Calculated properties

Crystal, Symmetry, Method, Atomic volume [Å3/atom], experiment
BeHNa₂Sb, R3m, r²SCAN, 19.5, -
GaO₄P, Imma, r²SCAN, 11.7, "GaO4P (P3121): volume 12.60 Å³/atom (173 K, diffraction)"
SrGa2O4, R-3m, HSE06, 13.4, SrGa2O4 (P21/c): volume 14.42 Å³/atom (diffraction)
Bi₂S₂Te, R3m, HSE06+D3, 27.4, -
GeHg₂Li₂Te₅, C2, HSE06, 32.2, -
Ta2AlC, P-3m1, r²SCAN, 14.5, -
AlBi₂InSe₆, R3m, r2SCAN+rVV10, 26.1, -
CuKMnS₂, I4̄m2, r²SCAN, 20.4, -